According to BEEF-vdW, Be4KAs3 [P4/mmm] has a lowest Γ-point phonon frequency excluding acoustic modes (imaginary reported as negative) of 64.15 1/cm.
At the PET-OMAD-S (machine-learned potential) level, WTa3O6 [R3] shows a c44 of 172.1 GPa, a polycrystalline Poisson's ratio ν (Hill average) of 0.322, a longitudinal wave speed cL in a polycrystal of 5.652 km s⁻¹, a vt (polycrystal) of 2.899 km s⁻¹ and a θD from elastic constants of 433.1 K.
According to GW (G0W0 from HSE06), Pb2CdS2Se [Imm2] (+1.5% shear strain between [001] and [100]) has a calculated bandgap of 1.28 eV.
At the TM level, Ba2SiS4 [Ama2] (remark: doubtful: it includes the strain energy of another functional's geometry) shows a heat of formation of -1.73 eV atom⁻¹.
According to LAK, Ni2HfSi2 [I4/mmm] (+0.75% uniaxial strain parallel to [100]) has a N(E) within ~0.2 eV of EF of 0.487 states/eV per atom.
According to r2SCAN+D3(BJ), VHf2S6 [R-3] (under 2 GPa pressure) has a relative volume variation of -4.699 %.
Experiment gives unstrained BaF2 (Fm-3m) a smallest direct gap of 11.0 eV (far-UV reflectance). According to DD-r2SCANH+SOC, BaF2 [P4/nmm] (-1% uniaxial strain parallel to [110]) has a calculated smallest valence-to-conduction band gap at the same k-point of 11.24 eV.
At the optB88-vdW level, Zr2Hf2Se7Te [Cm] shows a N(E) within ~0.4 eV of EF of 0.161 states/eV per atom.
At the r2SCAN+rVV10 level, OsS2Br12 [C2/m] shows a magnetic moment of 0.13 μ_B/atom.
At the SG4 level, WZrSe4 [P2/m] shows a N(E) within ~0.2 eV of EF of 0.547 states/eV per atom.
At the vdW-DF-cx level, LuLiTe2 [R-3m] shows an electron effective mass m* of 0.37 m₀.
According to GGA-PBEsol, AgRu9Fe2 [P4/mmm] has a N(E) within ~0.4 eV of EF of 1.152 states/eV per atom, a spin polarization near the Fermi level of -4.39 % and a maximum site-projected spin moment of 1.062 μ_B.